{"compound": "rock salt LaO", "method": "DFT (PBEsol)", "lattice constant a [Å]": 5.098, "measured": "a = 5.144 Å (rock salt, phase prepared at high pressure)"}
{"compound": "hexagonal CdSe", "system": "(11-20) surface, film thickness 10.8 Å", "method": "RPBE", "ionization potential [eV]": 5.7, "measured": "CdSe (P63mc): ionisation energy 6.65 eV"}
{"compound": "ordered ZnS₀.₇₅Se₀.₂₅", "space_group": "#156", "system": "(11-20) surface, film thickness 7.7 Å", "method": "DFT (PBEsol)", "electron affinity [eV]": 3.6}
{"compound": "rutile TiO₂", "system": "V(Ti)⁰, supercell of 24 atoms", "method": "r2SCAN meta-GGA", "net spin moment of the cell [μB]": 4}
{"compound": "FePtPd", "space_group": "#1", "method": "r2SCAN meta-GGA", "density of states within about 0.4 eV of the Fermi level [states/eV per atom]": 0.639, "spin polarisation near the Fermi level [%]": -50.91, "largest spin moment on one atom [μB]": 3.443}
{"compound": "BiSeI", "space_group": "#62", "system": "(010) surface, film thickness 4.2 Å", "method": "DFT (PBEsol)", "remark": "doubtful: it includes the strain energy of another functional's geometry", "surface energy [J/m²]": 0.2}
{"compound": "Fe₆Co₃PdNi₂", "space_group": "#65", "system": "V(Co)⁰ (next to 8 Fe, 3 Ni and 1 Pd), 24-atom cell, μi = μi(pure element)", "method": "r2SCAN meta-GGA", "remark": "doubtful: it includes the strain energy of another functional's geometry", "defect formation energy [eV]": 1.6}
{"compound": "TiHfCN", "space_group": "#123", "system": "(110) surface, film thickness 6.7 Å", "method": "r2SCAN meta-GGA", "work function [eV]": 3.0}
{"compound": "NaMgBO3", "space_group": "C2/c", "system": "Si substituting for B, 1 in 6", "method": "PBE+D3", "net spin moment of the cell [μB]": 1, "largest spin moment on one atom [μB]": 0.662}
{"compound": "LaIrGe₃", "space_group": "#107", "system": "(100) surface, film thickness 11.2 Å", "method": "PBE+rVV10L", "work function [eV]": 4.0}
{"compound": "Bi2Sb2Se3S3", "space_group": "Cm", "system": "sheet, 1 layer", "method": "PBE0@PBE", "remark": "doubtful", "ionization potential [eV]": 6.5}
{"compound": "ordered AlP₀.₅As₀.₅", "space_group": "#31", "system": "V(Al)⁰ (next to 3 As and 1 P), supercell of 32 atoms", "method": "DFT (PBEsol)", "remark": "doubtful: the moment doesn't fit the electron count, so bands are partly filled on this k-mesh", "net spin moment of the cell [μB]": 1.667, "largest spin moment on one atom [μB]": 0.154}
{"compound": "CoNiGeSi", "space_group": "#11", "system": "(010) surface, film thickness 9.8 Å", "method": "DFT-LDA", "density of states within about 0.2 eV of the Fermi level [states/eV per atom]": 0.473}
{"compound": "ordered Hf₀.₅Zr₀.₅Si", "space_group": "#26", "system": "(010) surface, film thickness 10.6 Å", "method": "SevenNet-0 (machine-learned potential)", "surface energy [J/m²]": 2.1}
{"compound": "LuTlPI", "system": "freestanding sheet", "method": "TPSS", "calculated widest gap near the Fermi level [eV]": 2.224, "calculated gap between filled and empty levels [eV]": 2.224}
{"compound": "ScTaC₂", "space_group": "#166", "method": "optB88-vdW", "density of states within about 0.4 eV of the Fermi level [states/eV per atom]": 0.156}
{"compound": "ordered Mg₀.₂₅Zn₀.₇₅S", "space_group": "#156", "system": "V(Zn)⁰ (site 1 of 3), supercell of 32 atoms", "method": "revPBE", "remark": "doubtful: the moment doesn't fit the electron count, so bands are partly filled on this k-mesh", "calculated widest gap near the Fermi level [eV]": 2.640, "calculated gap between filled and empty levels [eV]": 0.000, "measured": "Mg0.25Zn0.75S (alloy, P63mc): band gap 3.95 eV (film, 300 K, optical transmission)"}
{"compound": "B2PN", "space_group": "P-4m2", "system": "Se substituting for P, 1 in 8", "method": "r2SCAN meta-GGA", "lattice constant a [Å]": 2.929, "lattice constant c [Å]": 4.116, "mean distance from the doped site to its 4 nearest neighbours [Å]": 1.999, "change in volume per atom [%]": 1.388}
{"compound": "RbH₂ZnOI₃", "space_group": "#9", "method": "DFT-LDA", "hole mass (harmonic mean over directions) [m_e]": 0.865}
{"compound": "ordered Cd₀.₅Zn₀.₅Te", "space_group": "#160", "system": "V(Zn)⁰, supercell of 28 atoms", "method": "PBEsol+D3(BJ)", "remark": "doubtful", "net spin moment of the cell [μB]": 0.265, "largest spin moment on one atom [μB]": 0.057}
{"compound": "HfBr₄", "space_group": "#13", "method": "r2SCAN+D3(BJ)", "energy of formation [eV per atom]": -1.8, "measured": "HfBr4 (Pa-3): formation enthalpy -767.3 kJ/mol (298.15 K)"}
{"compound": "FeRu3", "space_group": "P63/mmc", "system": "(0001) surface, 4.2 Å film", "method": "PET-OMat-S (machine-learned potential)", "surface energy [J/m²]": 2.2}
{"compound": "half-Heusler NiMnSb", "space_group": "#216", "system": "(110) surface, film thickness 8.2 Å", "method": "DFT (PBEsol)", "density of states within about 0.2 eV of the Fermi level [states/eV per atom]": 0.374, "largest spin moment on one atom [μB]": 3.777}
{"compound": "Pb₂SnS₂Se", "space_group": "#156", "system": "at a (0001) biaxial strain of +1%", "method": "RPBE", "calculated widest gap near the Fermi level [eV]": 0.295, "calculated gap between filled and empty levels [eV]": 0.295}
{"compound": "ThGeO₄", "space_group": "#141", "system": "(110) surface, film thickness 12.8 Å", "method": "r2SCAN meta-GGA", "mean distance to the nearest neighbour [Å]": 1.855, "distance between the film's outermost nuclei [Å]": 12.18, "shortest distance between two atoms [Å]": 1.750}
{"compound": "TiMoS₄", "space_group": "#160", "system": "As(S) (site 2 of 4), 1 of 16 replaced", "method": "r2SCAN meta-GGA", "density of states within about 0.4 eV of the Fermi level [states/eV per atom]": 0.252}
{"compound": "LuScAu₂Sn₂", "space_group": "#115", "method": "PET-OMAD-S (machine-learned potential)", "highest zone-centre vibration of the computed cell [cm⁻¹]": 212.8, "energy of mixing from ScAuSn and LuAuSn in the F-43m structure [meV/atom]": 6.932}
{"compound": "SrNi₂As₂", "space_group": "#139", "system": "ε_biaxial = +1.2%, strain plane (001) in the ordered-cell basis", "method": "WC", "density of states within about 0.4 eV of the Fermi level [states/eV per atom]": 0.639}
{"compound": "BaPbSSe", "space_group": "R3m", "system": "(11-20) surface, 9.0 Å film", "method": "rSCAN", "remark": "doubtful: it includes the strain energy of another functional's geometry", "surface energy [J/m²]": 0.4}
{"compound": "BaAl₄", "space_group": "#139", "system": "Si(Al) (4-fold site), x_Si = 3.12%", "method": "vdW-DF-cx", "density of states within about 0.4 eV of the Fermi level [states/eV per atom]": 0.290}
{"compound": "Y₂ScAlO₆", "space_group": "#187", "system": "(11-20) surface, film thickness 3.5 Å", "method": "LAK", "electron affinity [eV]": 2.3}
{"compound": "wurtzite InN", "space_group": "P63mc", "system": "(11-20) surface, 5.4 Å film", "method": "DFT (PBE)", "surface energy [J/m²]": 1.3}